{"formula": "CaBe2As2 (11-20)", "sg": "P-3m1", "case": "film thickness 3.9 Å", "xc": "r²SCAN", "ionisation energy [eV]": 4.6}
{"formula": "ZnO (10-10)", "case": "film thickness 11.4 Å", "xc": "HSE06@PBE", "ionisation energy [eV]": 7.4, "experimental value": "ionisation energy 7.82 eV ((10-10) face)"}
{"formula": "CaMgS2", "sg": "R-3m", "case": "(10-10) surface, 4.5 Å film", "xc": "LDA", "ionisation energy [eV]": 5.1}
{"formula": "WMoS2Te2", "sg": "Cm", "case": "atomically thin sheet, 1-layer-thick film", "xc": "r2SCAN+D3(BJ)", "remark": "doubtful", "ionisation energy [eV]": 4.5}
{"formula": "Si2N2O", "case": "(110) film, about 9 Å thick, with As for the outermost N", "xc": "LAK", "ionisation energy [eV]": 5.7}
{"formula": "Ga2AlP3 (11-20)", "sg": "P3m1", "case": "film thickness 7.7 Å", "xc": "HSE06@PBE", "ionisation energy [eV]": 5.9}
{"formula": "Sb4Se3Te3", "sg": "Pm", "case": "atomically thin sheet, thickness of 2 layers", "xc": "PBE+D3(BJ)", "remark": "doubtful", "ionisation energy [eV]": 5.2}
{"formula": "BaPSe3 (010)", "sg": "P21/c", "case": "film thickness 8.1 Å", "xc": "HSE06@PBE", "remark": "doubtful: the step to a band edge, which was taken from another method's bands, may not hold here", "ionisation energy [eV]": 4.6}
{"formula": "SnPtS2Se2", "sg": "Pm", "case": "sheet, 1 layer", "xc": "PBE+D3(BJ)", "remark": "doubtful", "ionisation energy [eV]": 5.8}
{"formula": "alpha-CsHF2 (100)", "sg": "I4/mcm", "case": "film thickness 6.1 Å", "xc": "r²SCAN", "ionisation energy [eV]": 8.0}
{"formula": "Ta2O5 (010)", "sg": "Pmmn", "case": "film thickness 13.0 Å", "xc": "HSE06@PBE", "ionisation energy [eV]": 6.8}
{"formula": "CaPbS2", "sg": "R-3m", "case": "(11-20) surface, 4.1 Å film", "xc": "PBEsol", "ionisation energy [eV]": 5.0}
{"formula": "Al2AsP", "sg": "Pmc21", "case": "(010) surface, 13.6 Å film", "xc": "PBE", "ionisation energy [eV]": 5.3}
{"formula": "Ga2TeSe", "sg": "P3m1", "case": "atomically thin sheet, thickness of 2 layers", "xc": "r2SCAN+D3(BJ)", "ionisation energy [eV]": 5.2}
{"formula": "GaS", "case": "atomically thin sheet", "xc": "PBE+D3(BJ)", "ionisation energy [eV]": 6.0}
{"formula": "HfSn2S3Se3", "case": "atomically thin sheet", "xc": "WC", "remark": "doubtful", "ionisation energy [eV]": 6.1}